Computed values

| compound | space group | system | observed | method | atomic volume [A^3/atom] |
|---|---|---|---|---|---|
| B8 Bi2 O15 | P-1, No. 2 | - | volume = 12.05 Å³/atom (293 K, diffraction) | r2SCAN meta-GGA | 12.0 |
| Mg0.75Zn0.25Se | P63mc | random alloy | - | r2SCAN+rVV10 | 25.1 |
| 1T-TaS2 | P-3m1 | - | TaS2 (Fmm2): volume = 35.06 Å³/atom (diffraction) | r2SCAN+rVV10 | 19.5 |
| Pb0.622Sn0.378Se | Fm-3m, No. 225 | random-alloy phase | - | r2SCAN+rVV10 | 28.2 |